Computed values

Formula & Space group & expt. & Theory & Formation energy per atom [eV per atom] \\
\hline
AlBaBO4 & R3 & - & r2SCAN meta-GGA & -3.09 \\
tetrasulphur dinitride & P42nm & - & r2SCAN meta-GGA & 0.45 \\
Ba4Nb2O9 & P-3c1 & - & r2SCAN meta-GGA & -3.07 \\
Al2GaNa4Si3O12I & Cc & - & r2SCAN meta-GGA & -2.73 \\
NiSc2 & Fd-3m & - & r²SCAN+rVV10 & -0.32 \\
double perovskite strontium zinc tungstate & P21/c & - & r2SCAN meta-GGA & -2.71 \\
ordered Cd0.5Zn0.5Te & I-42d & - & HSEsol & -0.56 \\
GaCuLaGe & Cmcm & - & r2SCAN meta-GGA & -0.69 \\
Sb4S3 & Pnma & - & r2SCAN meta-GGA & -0.17 \\
TiCs6S4 & P63mc & - & r²SCAN+rVV10 & -1.33 \\
CuEr5S4 & C2/m & - & r²SCAN+rVV10 & -1.89 \\
CeIrPt2B & P4mm & - & r2SCAN meta-GGA & -0.87 \\
SnSrLi2Te4 & I-42m & - & HSE06 hybrid DFT & -0.99 \\
CuNbGe & P4/nmm & - & r2SCAN meta-GGA & -0.34 \\
SnBaTeO6 & P312 & - & HSE06+D3 & -1.90 \\
PtCaGe2 & Immm & - & r2SCAN meta-GGA & -0.79 \\
Zr5Sb3O & P63/mcm & - & GGA-PBEsol & -1.21 \\
FeMgGe & P4/nmm & - & r²SCAN+rVV10 & -0.17 \\
TaTe5 & Cmcm & - & optB86b-vdW & -0.14 \\
herzenbergite (stannous sulfide) & - & formation enthalpy -100 kJ/mol & optB86b-vdW & -0.54 \\
rock-salt lanthanum monoarsenide & Fm-3m & formation enthalpy -73 kcal/mol, or -1.58 eV/atom (NaCl structure) & r2SCAN meta-GGA & -1.84 \\
NaTe2IO8 & C2/c & - & r2SCAN meta-GGA & -0.91 \\
In2Cu2Se3S & C2 & - & r²SCAN+rVV10 & -0.56 \\
high-temperature barium metagermanate & - & - & r2SCAN meta-GGA & -2.49 \\